First-principles data

Task: estimate the r2SCAN+D3(BJ) result for a sheet of Se6TiV2 [C2/m] (1L) (remark: doubtful: it includes the strain energy of another functional's geometry).
Answer: formation enthalpy -0.9 eV per atom

Q: What does DFT (LDA) give for neutral H(i) in CdMgSe3Zn [Imm2] (30-atom simulation cell)?
A: The total spin moment per cell is 1 μ_B and the maximum spin magnetic moment on a single atom is 0.146 μ_B.

Q: What does r2SCAN+D4 give for Rb2HgO2 [I4/mmm]?
A: The V/N is 24 Å3/atom.
In experiments on Rb2HgO2 (I4/mmm), the volume is 24.20 Å³/atom (diffraction).

Q: What does DFT-PBEsol give for neutral V(Bi) (next to 3 I, 2 S and 1 Te) in a sheet of Bi2I2STe (36-atom simulation cell) (remark: doubtful)?
A: The EA is 5.1 eV.

Q: What does rigid-ion Morse (force field) give for O8Sr6Zr [Fm-3m]?
A: The longitudinal wave speed cL in a polycrystal is 5.174 km/s, the speed of sound (shear waves, polycrystal) is 2.945 km/s and the θD from elastic constants is 373.8 K.

Task: estimate the HSEsol result for FLaO3Se (100) [P-1] (9.2 Å slab) (remark: doubtful: it includes the strain energy of another functional's geometry).
Answer: surface energy σ 0.4 J m⁻²

Task: estimate the DFT-PBEsol result for AgLa2Sr (110) [P4mm] (8.0 Å slab).
Answer: E_vac − EF 2.8 eV

Task: estimate the DFT-PBEsol result for CPbY3 [Pm-3m].
Answer: V/N 23 Å3/atom